Simulation summary

We ran rigid-ion Morse (force field) on ScZnAlO4 (space group No. 160) ((0001) biaxial strain, ε = -3%) and found that its total energy per atom referenced to zero strain is 19.80 meV per atom and its average in-plane stress (σ_xx + σ_yy)/2 (tensile > 0) is -10.46 GPa.
We ran PET-MAD-S 1.6 (machine-learned potential) on NbW2SiGe5 (space group No. 8) and found that its Voigt–Reuss–Hill shear modulus is 139.2 GPa, its Young's modulus E in the Hill approximation is 324.7 GPa, its Hill-averaged Poisson ratio is 0.167, its longitudinal sound velocity v_l (polycrystalline) is 5.789 km/s, its v_t (polycrystal) is 3.662 km/s and its θ_D^el is 484.8 K.
Measurements on InN (wurtzite, P63mc) find a Debye temperature of 660 K (calorimetric, calorimetry). We ran r2SCAN on rocksalt indium nitride and found that its Hill-averaged Poisson ratio is 0.254, its longitudinal sound velocity v_l (polycrystalline) is 6.263 km/s, its v_t (polycrystal) is 3.595 km/s and its θ_D^el is 509.9 K.
We ran PBEsol on TiV3O8 (space group No. 10) ((001) biaxial strain, ε = -0.75%) and found that its volume per atom is 9.8 Å³/atom.
We ran MACE-MPA-0 (machine-learned potential) on RhAuPb4 (space group No. 97) and found that its volume per atom is 24.7 Å³/atom.
When ordered InTe0.125S0.375Se0.5 (space group No. 156) is calculated with PBE+D3(BJ) (remark: without LO-TO splitting), the top zone-centre optical mode is 264 cm-1.
We ran GFN1-xTB (tight binding) on rocksalt silver chloride ((001) biaxial strain, ε = +2%) and found that its total energy per atom referenced to zero strain is 5.440 meV per atom and its average in-plane stress (σ_xx + σ_yy)/2 (tensile > 0) is 1.876 GPa.
We ran LDA on ZrAl2Sn (space group No. 25) (remark: doubtful: it includes the strain energy of another functional's geometry) and found that its ΔE_f is -0.22 eV atom⁻¹.
When B19 WIr (space group Pmma) (+3.38% shear strain between [001] and [010]) is calculated with PET-OMAD-S (machine-learned potential), the total energy per atom referenced to zero strain is 7.670 meV per atom and the shear stress is 4.993 GPa.
We ran PBE+D3 on rutile zinc fluoride (space group No. 136) (uniaxial strain ∥ [001]: +3%) and found that its total energy per atom referenced to zero strain is 3.554 meV per atom and its longitudinal stress in uniaxial tension (+) or compression (−) is 3.158 GPa.
When ordered Sn0.5Si0.5O2 (space group No. 3) is calculated with LAK, the volume per atom is 14.1 Å³/atom.
We ran PBE on InFeO3 (space group No. 155) (uniaxial strain ∥ [0001]: +1.5%) and found that its maximum spin magnetic moment on a single atom is 3.814 μ_B, its total energy per atom referenced to zero strain is 1.230 meV per atom and its longitudinal stress in uniaxial tension (+) or compression (−) is 2.440 GPa.
We ran GW (G0W0 from PBE) on AlB5N6 (space group No. 156) and found that its computed smallest valence-to-conduction band gap at the same k-point is 6.206 eV.
When SnPtS2Se2 (space group No. 156) is calculated with rev-vdW-DF2 (remark: doubtful: the gap is so narrow that the bands may be crossed or inverted), the computed E_gap is 0.06 eV.
We ran LDA (VWN) on ZrTi2NbN4 (space group Cmmm) and found that its computed E_gap is 0.00 eV.
When unstrained PbHfO3 (perovskite, Pbam) is measured, the band gap is 3.4 eV (optical measurement). We ran HSE06@PBE on lead hafnate (space group No. 87) ((001) biaxial strain, ε = +3%) and found that its computed E_gap is 3.54 eV.
When AlB3N4 (space group No. 6) is calculated with PBEsol, the a-axis length is 4.442 angstrom, the unit-cell edge length b is 2.626 angstrom, the length of lattice vector c is 5.193 angstrom, the crystal density is 3.186 g/cm³, the mean nearest-neighbor separation is 1.542 angstrom and the conventional unit cell angle β is 96.59 degrees.
Experiment gives Ni (fcc, Fm-3m) a saturation moment per atom of 0.6 μB. When nickel (spin-polarized, FM) is calculated with PBEsol, the total magnetic moment per atom is 0.62 μB/atom.
We ran PBE on TiNbSi2 (space group No. 71) ((001) biaxial strain, ε = +1%) and found that its volume per atom is 15.5 Å³/atom.
We ran PBEsol on Ta5P6 (space group No. 193) ((10-10) biaxial strain, ε = +2.25%) and found that its DOS near E_F (about ±0.4 eV) is 0.430 states/eV per atom, its total energy per atom referenced to zero strain is 12.84 meV per atom and its average in-plane stress (σ_xx + σ_yy)/2 (tensile > 0) is 5.510 GPa.
When ordered Ta0.5Nb0.5P (space group No. 187) (P = 16 GPa) is calculated with PBE, the lowest Γ-point phonon frequency excluding acoustic modes (imaginary reported as negative) is 199.6 cm-1.
We ran PBEsol on MoOs2Al (space group No. 225) and found that its ΔE_f is -0.14 eV atom⁻¹.
When MnMo (space group No. 221) is calculated with PET-OMat-S (machine-learned potential), the volume per atom is 13.4 Å³/atom.
Experimentally, unstrained Nb2O5 (orthorhombic, Pbam) has a band gap of 3.5 eV. We ran PBE+D3(BJ) on Nb2O5 (space group P21/m) (-2.4% uniaxial strain along [100]) and found that its computed smallest valence-to-conduction band gap at the same k-point is 2.846 eV.
We ran MACE-MPA-0 (machine-learned potential) on BaPb (space group No. 63) ((001) biaxial strain, ε = +1.6%) and found that its total energy per atom referenced to zero strain is 3.298 meV per atom and its average in-plane stress (σ_xx + σ_yy)/2 (tensile > 0) is 0.755 GPa.
We ran LDA on Sr2CuSbO6 (space group No. 225) and found that its DOS near E_F (about ±0.2 eV) is 0.333 states/eV per atom and its maximum spin magnetic moment on a single atom is 0.000 μ_B.
Experiment gives unstrained CsI (Pm-3m) a band gap of 6.1 eV (300 K, Tl-activated scintillator). When CsCl-type cesium iodide ((110) biaxial strain, ε = -1.2%) is calculated with HSE06@PBE, the computed E_gap is 4.58 eV.
We ran PBEsol on PbAl2HfO6 (space group No. 121) and found that its hole effective mass (harmonic mean over directions) is 0.740 mₑ.
We ran PET-OMat-S+D3(BJ) (machine-learned potential) on arsenic sulfoiodide (space group No. 62) ((001) biaxial strain, ε = +1%) and found that its total energy per atom referenced to zero strain is 0.707 meV per atom and its average in-plane stress (σ_xx + σ_yy)/2 (tensile > 0) is 0.395 GPa.
When GaN (P63mc) is measured, the band gap is 3.44 eV (direct). When gallium nitride (space group No. 194) is calculated with LDA, the computed E_gap is 1.34 eV.
We ran PBEsol on tetragonal silver niobate ((001) biaxial strain, ε = -1%) and found that its strain along the (001) plane normal is 0.482 %.
We ran GLLB-SC on In2AlP2As (space group No. 44) (uniaxial strain ∥ [010]: -2%) and found that its hole effective mass (harmonic mean over directions) is 0.260 mₑ.